Q: What does PET-OMat-S+D3(BJ) (machine-learned potential) give for WS2 [P63/mmc] (+3% uniaxial strain along [1-100]) (remark: without LO-TO splitting)?
A: The highest phonon wavenumber at q = 0 (without LO–TO splitting) is 432 cm-1.
As measured, WS2 (P63/mmc) has a highest zone-centre phonon of 438 cm⁻¹ (at 300 K, by infrared reflectance, on a pressed pellet).

Q: What does PBE+D3(BJ) give for Sb2Te3 [No. 166]?
A: The lattice parameter a is 4.275 Å, the unit-cell edge length c is 29.79 Å, the D_calc is 6.616 g/cc and the nearest-neighbor distance averaged over all atoms is 3.035 Å.
In experiments on it, a = 4.27, c = 30.4 Å (single crystal, approximate, hexagonal cell) and the density is 6.57 g/cm³.

Q: What does AM05 give for a sheet of HfSn3S7Se?
A: The valence band maximum below the vacuum level is 6.4 eV.

Task: estimate the PBE+D3(BJ) result for berndtite (SnS2) [No. 164].
Answer: D_calc 4.485 g/cc, nearest-neighbor distance averaged over all atoms 2.583 Å, lattice parameter a 3.669 Å, unit-cell edge length c 5.806 Å and minimum nearest-neighbour distance for Sn 2.583 Å
When SnS2 (P-3m1) is measured, the density is 4.5 g/cm³ (berndtite, synthetic) and a = 3.65, c = 5.9 Å (1T layered).